Calculated properties

GeSnSSe3 [Cm] was studied in r2SCAN+rVV10, where its mean bond length between the Ge site and its 6 nearest neighbours equals 2.548 Å. Within DFT-HSE06, PbCdSn$_2$SeS$_3$ [Cm] is found to have a calculated E$_{gap}$ of 0.78 eV. Within DFT-r2SCAN, CdZn4Se4Te [R3m] (+1% biaxial strain in the (0001) plane) is found to have a volume of 25.3 Å³/atom. Within MN15-L, NaLi$_2$MoO$_4$ [I$\bar{4}$2m] (using the NaLi$_2$CrO$_4$ cell parameters) is found to have a total magnetic moment per atom of 0.12 μ_B/atom. Mg$_2$CdZn$_4$O$_7$ [R3m] (-4.5% [0001] uniaxial strain, lateral dimensions fixed) was studied in DFT-PBEsol, where its CBM effective mass equals 0.16 m_e. Cd$_3$Al$_2$O$_6$ [R3m] was studied in vdW-DF-cx (remark: doubtful: it includes the strain energy of another functional's geometry), where its ΔE$_f$ equals -1.86 eV/atom. Within DFT (LDA), CSe2 [P42/mnm] (at 4.5 GPa) is found to have a wavenumber of the lowest-lying optical phonon at the Brillouin zone centre (negative if imaginary) of 43.24 cm^-1. Within MACE-MPA-0 (machine-learned potential), MnPt$_{14}$Sn [P4/mmm] is found to have a K$_0$ of 231 GPa. HfFeSi [P4/nmm] was studied in DFT-r2SCAN, where its K$_0$ equals 159 GPa. Sc$_5$Co$_4$Sn [P4/mmm] was studied in DFT-HSE06 (remark: doubtful: it relaxed to a cell whose proportions differ from the given one's by over 8%), where its density of electronic states g(E) within roughly 0.2 eV on either side of the Fermi level equals 0.262 states/eV per atom, its electron spin polarization in an energy window around E$_F$ equals 9.99 % and its highest spin magnetic moment among all atomic sites equals 1.679 μ_B. Within mBEEF, CsCl-type indium monotelluride is found to have a volume of 28.1 Å³/atom. As measured, InTe (Fm-3m) has a volume of 29.22 Å³/atom (diffraction). Within DD-RSH-CAM, SrAsP [Pna2$_1$] is found to have a calculated lowest direct band-gap energy E$_{dir}$ of 1.955 eV. Within DFT-HSE06, Ge$_3$SeTe$_2$ [Pmmn] (+2% equibiaxial strain in (100), other strain components zero) is found to have a calculated E$_{gap}$ of 0.61 eV. C6H8B2O4 [P-1] (+1.2% biaxial strain in the (010) plane) was studied in HSE06+D3, where its calculated lowest direct band-gap energy E$_{dir}$ equals 4.467 eV, its energy relative to the unstrained structure equals 0.117 meV per atom and its avg. in-plane stress (+ = tension) equals 0.398 GPa. Within r2SCAN+rVV10, Hf$_5$Bi$_4$ [I4/m] (+1.6% (001) biaxial strain) is found to have a density of electronic states g(E) within roughly 0.2 eV on either side of the Fermi level of 0.842 states/eV per atom. Within DFT-HSE06, La$_3$Li$_3$Bi$_4$ [I$\bar{4}$3d] is found to have a calculated E$_{gap}$ of 0.57 eV. SrRhAg$_2$F$_8$ [I$\bar{4}$m2] (pressurized to 6 GPa) was studied in DFT-PBEsol, where its volume equals 12.7 Å³/atom. WCu7 [I4/mmm] was studied in DFT-PBEsol, where its ΔE$_f$ equals 0.23 eV/atom. Within DFT-PBEsol, Y6ScGaN8 [P2/m] (-3% biaxial strain in the (001) plane) (remark: doubtful: the gap is so narrow that the bands may be crossed or inverted) is found to have a calculated lowest direct band-gap energy E$_{dir}$ of 0.102 eV. CoAgAl$_2$ [Fm$\bar{3}$m] (pressurized to 5 GPa) was studied in DFT (LDA), where its density of electronic states g(E) within roughly 0.2 eV on either side of the Fermi level equals 0.556 states/eV per atom and its mean carrier speed at the Fermi energy equals 5.368 10⁵ m/s. Within DFT-HSE06, MnFe [Pmma] is found to have a density of electronic states g(E) within roughly 0.2 eV on either side of the Fermi level of 0.773 states/eV per atom and a mean carrier speed at the Fermi energy of 4.391 10⁵ m/s. Within rVV10, inverse Heusler Ti$_2$FeGa [F$\bar{4}$3m] (+2.4% [111] uniaxial strain) is found to have a density of electronic states g(E) within roughly 0.2 eV on either side of the Fermi level of 1.666 states/eV per atom and a mean carrier speed at the Fermi energy of 1.443 10⁵ m/s. ZrFe$_2$Sn [Fm$\bar{3}$m] was studied in DFT-r2SCAN (remark: doubtful: a missing or small moment may come from starting with too little spin, or none), where its D$_{calc}$ equals 8.964 g/cm^3, its mean nearest-neighbour distance equals 2.685 Å, its cell length a equals 6.200 Å and its mean bond length between the Fe site and its 8 nearest neighbours equals 2.685 Å. HfPdCuIn [F$\bar{4}$3m] was studied in DFT-r2SCAN, where its density of electronic states g(E) within roughly 0.2 eV on either side of the Fermi level equals 0.355 states/eV per atom, its mean carrier speed at the Fermi energy equals 5.529 10⁵ m/s, its isotropic shear modulus μ (Hill approximation) equals 43.96 GPa, its VRH-averaged elastic modulus E equals 120.3 GPa, its elastic constant C$_{11}$ equals 175.9 GPa and its elastic constant C$_{12}$ equals 139.7 GPa.